Simulation summary

Calculations on tetragonal TiH2 (at 12 GPa) with DFT-PBEsol yield a cell parameter a of 3.126 Å, a unit-cell edge length c of 3.982 Å, a ρ_calc of 4.258 g cm⁻³, a mean nearest-neighbour distance of 1.853 Å, a min. H–1NN distance of 1.853 Å and a distance from hydrogen to the furthest atom in its first coordination sphere of 2.210 Å. As measured, TiH2 (I4/mmm) at ambient pressure has a = 3.2, c = 4.27 Å (80 K). As measured, TiH2 (face-centred tetragonal, I4/mmm) at ambient pressure has a density of 3.91 g/cm³.